Computed values

Mg2Ba3 (P4/mmm, no. 123), (110)-oriented surface, 6.0 Å thick by HSE06 => density of states within about 0.2 eV of the Fermi level 1.097 states/eV per atom
θ-manganese mononitride, vanadium-on-Mn substitution, on 1 of 16 sublattice sites by HSE06 => substitution energy -1.77 eV
TaNb2AlB8 (P6/mmm), W substituting for Ta, 1 in 4 by r2SCAN+rVV10+SOC => substitution energy 1.89 eV
ZrHfCS (P-6m2, no. 187), Ge-on-C substitution (GeC), on 1 of 8 sublattice sites by SOGGA => density of states within about 0.4 eV of the Fermi level 0.236 states/eV per atom
SnAgCsCl6 (P312, no. 149), (11-20)-oriented surface, 6.8 Å thick by GGA-PBEsol => ionization potential 6.55 eV
Sc4AuGa3 (P4/mmm), (110) surface, 11.8 Å film by SevenNet-l3i5 (machine-learned potential) => surface energy 0.86 J/m2
V2Ni2SrO8 (R-3, no. 148) by r²SCAN => largest spin moment on one atom 1.622 μB
RuMo2Nb3, (010)-oriented film, slab thickness ca. 14 Å, Miller indices {110} in the underlying cubic lattice, Pt substitution at the outermost Ru positions by HSE06 (remark: doubtful) => density of states within about 0.2 eV of the Fermi level 0.540 states/eV per atom
L12 Pt3Cr (Pm-3m, no. 221) by PBEsol+DMFT => largest lasting moment of a d shell in the paramagnet 3.505 μB, largest instantaneous moment of a d shell 3.754 μB
NiPtCoFe (I-4m2, no. 119) by MS-B86bl => calculated band gap 0.00 eV
YbAgBi (P63mc), (10-10) surface, 8.3 Å film by MACE-MPA-0 (machine-learned potential) => surface energy 0.77 J/m2
ZnAg4Au5 (P4/mmm, no. 123), (110)-oriented surface, 8.1 Å thick by r²SCAN => work function 4.46 eV
AlBr4 (P-1, no. 2), Cl-on-Br substitution (ClBr) (site 2 of 4), with 2.5% chlorine by r2SCAN+D3(BJ) => lattice constant a 6.750 Å, lattice constant b 7.116 Å, lattice constant c 7.370 Å, mean distance from the doped site to its nearest neighbour 2.102 Å, change in volume per atom -0.412 %
MnScSi (P4/nmm, no. 129) by MACE-MPA-0 (machine-learned potential) (remark: without LO-TO splitting) => highest zone-center phonon 351 cm-1
PtCaSi (Pnma, no. 62) by r²SCAN => density of states within about 0.4 eV of the Fermi level 0.411 states/eV per atom
zircon gadolinium vanadate by GGA-PBEsol => lattice constant a 7.187 Å, lattice constant c 6.293 Å, density 5.562 g/cm³, mean distance to the nearest neighbour 1.811 Å, mean distance from Gd to its 8 nearest neighbours 2.385 Å [experimental value: a = 7.211, c = 6.35 Å (zircon type, X-ray diffraction), density 5.47 g/cm³ (single crystal)]
ordered BeGeP0.5As1.5 (C2, no. 5), In-on-Ge substitution (InGe), with 12.5% indium by HSE06 => calculated widest gap near the Fermi level 1.035 eV, calculated gap between filled and empty levels 0.000 eV
ordered Ta0.6Nb0.4W (P2/m, no. 10), neutral antisite W on the Ta sublattice (WTa) (next to 1 Nb, 3 Ta and 4 W), 40-atom host supercell, chemical potentials taken from the elemental phases by r2SCAN+SOC (remark: doubtful: it includes the strain energy of another functional's geometry) => formation energy -0.15 eV
rock-salt InN (Fm-3m) by HSE06 => calculated widest gap near the Fermi level 1.109 eV, calculated gap between filled and empty levels 1.109 eV [experimental value: InN (P63mc): band gap 0.7 eV (photoluminescence)]
Hf2ZrSn2S10 (Cm), neutral S vacancy (site 3 of 10), 30-atom cell, from the pure elements by LDA (remark: doubtful: it includes the strain energy of another functional's geometry) => formation energy 2.04 eV
Y2Sb (I4/mmm, no. 139), (100)-oriented surface, 4.4 Å thick by HISS+SOC (remark: doubtful: it includes the strain energy of another functional's geometry) => surface energy 0.96 J/m2
W3NbSe5Te3 (P3m1, no. 156), neutral Se-site vacancy (VSe) (site 1 of 5), periodic cell with 36 atoms by HSE06 => density of states within about 0.4 eV of the Fermi level 0.215 states/eV per atom
TiCoGe2 (P4/nmm), (100) surface, 5.5 Å film by r²SCAN => mean distance to the nearest neighbour 2.443 Å, distance between the film's outermost nuclei 4.022 Å, shortest distance between two atoms 2.267 Å
YRu6P4 (P-6m2), neutral Ru vacancy (12-fold site), 33-atom cell by HSEsol (remark: doubtful: the average over energy may be far from the value at the Fermi level itself, and can even change the other way) => density of states within about 0.4 eV of the Fermi level 0.340 states/eV per atom